{"compound": "ScCsRb2F6", "space_group": "I4/m, No. 87", "method": "LAK", "remark": "doubtful", "direction-averaged hole mass m_h (harmonic mean) [m0]": 3.520}
{"compound": "CO2", "space_group": "P6222, No. 180", "method": "DFT (PBE)", "remark": "doubtful: it includes the strain energy of another functional's geometry", "formation enthalpy [eV atom⁻¹]": -0.6}
{"compound": "NbTaC2", "space_group": "P-6m2, No. 187", "method": "PET-OMat-S (machine-learned potential)", "bulk elastic modulus [GPa]": 228}
{"compound": "tetrataenite (NiFe)", "system": "-2% uniaxial strain along [110]", "method": "EAM (force field)", "elastic strain energy [meV/atom]": 2.816, "uniaxial stress (tension positive) [GPa]": -4.280}
{"compound": "rock-salt KF", "observed": "Poisson's ratio = 0.275 (rock salt, 295 K, Hill average of single-crystal constants, ultrasonic pulse), longitudinal speed of sound = 4.651 km/s (rock salt, 298 K, Hill average of single-crystal constants, ultrasonic pulse), transverse speed of sound = 2.571 km/s (rock salt, 295 K, Hill average of single-crystal constants, ultrasonic pulse), Debye temperature = 335.9 K (from elastic constants, ultrasonic elastic constants at low temperature)", "method": "DFT (PBEsol)", "Hill-averaged Poisson ratio": 0.272, "longitudinal acoustic velocity (polycrystalline average) [km/s]": 4.739, "transverse elastic wave velocity in the polycrystal [km/s]": 2.654, "elastic Debye temperature θ_D [K]": 331.9}
{"compound": "BeKN", "space_group": "Cmce, No. 64", "method": "r2SCAN+D4", "volume per atom [Å³/atom]": 13}
{"compound": "GaAlO3", "space_group": "R-3", "system": "-1% uniaxial strain along [11-20]", "method": "DFT (PBE)", "volume per atom [Å³/atom]": 9}
{"compound": "Ti3HfO8", "space_group": "Cm, No. 8", "system": "-1.2% biaxial strain in the (001) plane", "method": "GFN1-xTB (tight binding)", "elastic strain energy [meV/atom]": 2.655, "average in-plane stress (tensile positive) [GPa]": -3.220}
{"compound": "Al2NP", "space_group": "P-4m2, No. 115", "system": "on the lattice of Ga2NP", "method": "RPBE", "remark": "without LO-TO splitting", "top zone-centre optical mode [cm-1]": 450}
{"compound": "La2BeSb2Te", "space_group": "P-6m2, No. 187", "system": "at 1.5 GPa", "method": "HSE06@PBE", "computed minimum direct energy gap [eV]": 1.538}
{"compound": "MoWN2", "space_group": "Pmc21, No. 26", "system": "+3% biaxial strain in the (100) plane", "method": "SevenNet-l3i5 (machine-learned potential)", "volume per atom [Å³/atom]": 11}
{"compound": "AuMnNa4O5", "space_group": "Cmcm, No. 63", "method": "PBE+U", "a [Å]": 9.647, "unit-cell parameter b [Å]": 5.982, "length of lattice vector c [Å]": 10.39}
{"compound": "InB2N3", "space_group": "Cm, No. 8", "method": "DFT (PBE)", "direction-averaged hole mass m_h (harmonic mean) [m0]": 1.186}
{"compound": "VLaLiAs2", "space_group": "Pmmm, No. 47", "method": "DFT-LDA", "magnetization M [μ_B/atom]": 0.3}
{"compound": "MoTiN2", "space_group": "P-3m1, No. 164", "method": "DFT (r2SCAN)", "remark": "doubtful", "DOS within ~0.2 eV of E_F [states/eV per atom]": 0.265}
{"compound": "HfAl2MgO6", "space_group": "Imm2, No. 44", "method": "SevenNet-l3i5 (machine-learned potential)", "formation enthalpy [eV atom⁻¹]": -3.0}
{"compound": "W2GeSiO8", "space_group": "Imm2, No. 44", "method": "DFT (PBEsol)", "remark": "doubtful: it includes the strain energy of another functional's geometry", "formation enthalpy [eV atom⁻¹]": -1.9}
{"compound": "GaAlN2", "space_group": "P4/mmm, No. 123", "system": "+1% uniaxial strain along [110], other dimensions held", "method": "PBE+D3(BJ)", "static dielectric constant ε_0": 32}
{"compound": "CdHgS2", "space_group": "P3m1", "system": "+1.5% biaxial strain in the (0001) plane", "method": "Stillinger-Weber (force field)", "elastic strain energy [meV/atom]": 4.318, "average in-plane stress (tensile positive) [GPa]": 1.817}
{"compound": "gamma-CuI", "observed": "volume = 29.08 Å³/atom (diffraction)", "method": "DFT (PBE)", "volume per atom [Å³/atom]": 28}
{"compound": "TiZrMn2O6", "space_group": "R3, No. 146", "method": "SevenNet-l3i5 (machine-learned potential)", "remark": "not the ground state", "volume per atom [Å³/atom]": 12}
{"compound": "PtNiFe2B4", "space_group": "Pm, No. 6", "method": "DFT (PBEsol)", "formation enthalpy [eV atom⁻¹]": -0.3}
{"compound": "NbTi2ZrSi8", "space_group": "Pm, No. 6", "system": "-1% uniaxial strain along [100]", "method": "DFT (r2SCAN)", "longest Nb–neighbour distance in the first coordination sphere [Å]": 2.899, "average transverse strain [%]": 0.289}
{"compound": "Ge3Si7", "space_group": "Imm2, No. 44", "method": "DFT (PBEsol)", "electron effective mass [m0]": 0.23}